Calculated properties

| Formula | Space group | Case | Method | Remark | Result | measured |
|---|---|---|---|---|---|---|
| InGa6Sb4As3 | R3m | - | r2SCAN | - | density 5.449 g/cm³; mean distance to the nearest neighbour 2.558 Å; lattice constant a 4.242 Å; lattice constant c 73.03 Å; mean distance from the Sb site to its 4 nearest neighbours 2.649 Å | - |
| In4AlP2Sb3 | Imm2 | - | r2SCAN | - | formation energy -0.27 eV per atom | - |
| IrSi4O10 | #130 | using the CoSi4O10 cell parameters | r2SCAN+D3(BJ) | - | calculated band gap 1.26 eV | - |
| lithium thioantimonate(III) | #148 | biaxial ε_∥ = -2%, (0001) plane | PBEsol | - | calculated smallest direct gap 2.083 eV | - |
| Co2Ga2Ge | #164 | (0001) in-plane biaxial strain of +2%, no out-of-plane cell relaxation | r2SCAN | doubtful | energy relative to the unstrained cell 12.28 meV/atom | - |
| Ag8Ge | #139 | - | SOGGA11 | doubtful | density of states within about 0.2 eV of the Fermi level 0.271 states/eV per atom | - |
| Hg3SnPb2As3Sb3 | #8 | - | PBEsol+SOC | - | density of states within about 0.4 eV of the Fermi level 0.188 states/eV per atom | - |
| MgCdPbHgSe4 | #82 | at 4.5 GPa | r2SCAN | - | calculated smallest direct gap 1.932 eV | - |
| BaNiS2O8 | #148 | using the BaNiSe2O8 cell parameters | LAK | - | largest spin moment on one atom 1.777 μB | - |
| RbLiTiF6 | #149 | - | vdW-DF-C09 | - | shear modulus (Hill average) 13.11 GPa; Young's modulus (Hill average) 34.57 GPa; elastic constant C11 56.96 GPa; elastic constant C12 27.03 GPa; elastic constant C13 21.19 GPa | - |
| Ge2H7NS | #9 | - | r2SCAN+rVV10 | - | mean distance from the Ge site to its 2 nearest neighbours 1.529 Å | - |
| dirubidium manganese tetrachloride | #139 | - | PBEsol+DMFT | - | largest lasting moment of a d shell in the paramagnet 4.843 μB; largest instantaneous moment of a d shell 4.859 μB | - |
| Fe2ZnAl | #139 | ferromagnetic | LDA | - | magnetic moment 0.95 μB per atom | - |
| CuCrTe2 | Cm | - | MACE-MPA-0 (machine-learned potential) | not the ground state | formation energy -0.18 eV per atom | - |
| B20 RuGe | #198 | +1.5% strain along the [001] axis, no transverse cell relaxation | HSE06 | doubtful | calculated smallest direct gap 0.662 eV | unstrained RuGe (B20 cubic, P213): band gap = 0.15 eV (ceramic, electrical resistivity) |
| CuRuFeAl | #216 | - | LDA | - | magnetic moment 0.66 μB per atom | - |